Simulation summary

At the CHGNet 0.3.0 (machine-learned potential) level, MgCu₆Zn in P4/mmm, No. 123 (biaxially strained by -1.6% in the (110) plane) shows a volume of 12.7 Å³ per atom.
According to PBE, HTT La₂NiO₄ has a magnetization M of 0.16 μB per atom.
According to SevenNet-l3i5+D3(BJ) (machine-learned potential), KNaHI in P4mm, No. 99 has an isotropic shear modulus μ (Hill approximation) of 5.24 GPa, an E_VRH of 13.90 GPa, a single-crystal elastic constant C11 of 32.54 GPa, a single-crystal elastic constant C12 of 8.58 GPa, a single-crystal elastic constant C13 of 5.10 GPa and a single-crystal elastic constant C33 of 21.08 GPa.
According to r2SCAN, TlMnZr₂F₁₁ in C2/m, No. 12 has a maximum site-projected spin moment of 4.660 μB.
According to PBE, CCoTS (Cu₂CoSnS₄) in Fmm2, No. 42 (uniaxial strain ∥ [001]: +3%, transverse dimensions constant) has a maximum site-projected spin moment of 2.116 μB, an energy relative to the unstrained structure of 4.929 meV/atom and a longitudinal stress in uniaxial tension (+) or compression (−) of 2.552 GPa.
According to r2SCAN, Ta5NbC3 in Cm (-3% biaxial strain in the (100) plane, other dimensions held) has a N(E) within ~0.2 eV of EF of 0.220 states/eV per atom, an energy relative to the unstrained structure of 54.50 meV/atom and a direction-averaged in-plane stress σip (positive for tension) of -22.75 GPa.
At the CHGNet 0.3.0 (machine-learned potential) level, BiScO3 in R3c (at 5 GPa) shows a K0 of 124 GPa.
As measured, MgGeN2 (Pna21) has a band gap of 4.28 eV (film, optical transmittance). At the LDA level, magnesium germanium nitride (MgGeN₂) in P3m1, No. 156 shows a theoretical band gap Eg of 0.38 eV.
Measurements on SiC (P3m1) find a volume of 10.35 Å³/atom (diffraction). At the PBE level, 14H-carborundum in P3m1, No. 156 shows a volume of 10.5 Å³ per atom.
Experimentally, Al0.5Ga1.5O3 (alloy, monoclinic beta, C2/m) has a band gap of 5.15 eV (film, XPS energy loss onset). According to HSE06@PBE, AlGa₃O₆ in R3, No. 146 has a theoretical smallest direct gap of 4.803 eV.
At the MACE-MPA-0 (machine-learned potential) level, silicon dioxide (SiO₂) in Ima2, No. 46 (biaxially strained by +2.25% in the (100) plane) shows an energy relative to the unstrained structure of 1.767 meV/atom and a direction-averaged in-plane stress σip (positive for tension) of 0.735 GPa.
At the r2SCAN level, TaWN₂ in P3m1, No. 156 (+1% uniaxial deformation along [0001]) shows a ⟨ε⊥⟩ of -0.493 %.
According to rSCAN, BST 50/50 (BaSrTi₂O₆) in Fm3̄m, No. 225 (remark: doubtful) has an orientationally averaged effective hole mass (harmonic average) of 1.175 m_e.
At the r2SCAN level, NbSi6C7 in R3m (+2% biaxial strain in the (0001) plane) shows a unit-cell edge length a of 3.176 Å, a lattice parameter c of 54.18 Å, a volumetric mass density of 3.637 g/cm³, an average nearest-neighbor distance of 1.910 Å, a shortest Si–neighbor distance in the first coordination shell of 1.885 Å and a first-shell Si bond distance (max.) of 1.931 Å.
According to PBEsol, BaZnC₂O₆ in R3̄m, No. 166 has an average electron effective mass of 0.64 m_e.
At the PET-OMat-S (machine-learned potential) level, TiTaSi₄ in F222, No. 22 (+1.5% uniaxial deformation along [100]) shows an energy relative to the unstrained structure of 2.984 meV/atom and a longitudinal stress in uniaxial tension (+) or compression (−) of 4.359 GPa.
According to PBE, a 2D form of MgSnS₂ (+1% uniaxial strain along the shortest lattice vector) (remark: doubtful) has an orientationally averaged effective hole mass (harmonic average) of 1.469 m_e.
At the PBE level, Cr2TeO6 in P42/mnm (+1.5% biaxial strain in the (001) plane) (remark: not the ground state; doubtful) shows an energy relative to the unstrained structure of 4.689 meV/atom.
At the PBE+SOC level, VWMoSi₆ in Fmm2, No. 42 shows a N(E) within ~0.2 eV of EF of 0.332 states/eV per atom.
According to PBE+U, Ba₂Hg₃Ni₇O₁₄ in C2/m, No. 12 has a magnetization M of 0.15 μB per atom.
According to r2SCAN, Y2Mn2N3Cl3 in P-6m2 (remark: doubtful) has a degree of spin polarisation around EF of 1.46 %.
According to GFN1-xTB (tight binding), Ga₄PAs₂Sb in Cm, No. 8 has an isotropic shear modulus μ (Hill approximation) of 29.13 GPa, an E_VRH of 75.06 GPa, a Poisson's ratio (Hill) of 0.289, a hardness (Vickers, empirical estimate) of 4.398 GPa, a longitudinal wave velocity of the polycrystalline aggregate of 4.484 km s⁻¹ and a polycrystalline shear wave velocity of 2.444 km s⁻¹.
At the LDA level, B2NAs in P-6m2 shows a volume of 12.8 Å³ per atom.
According to PBEsol, HfTi3N4 in Cmmm (+3% biaxial strain in the (100) plane) has a volume of 10.3 Å³ per atom.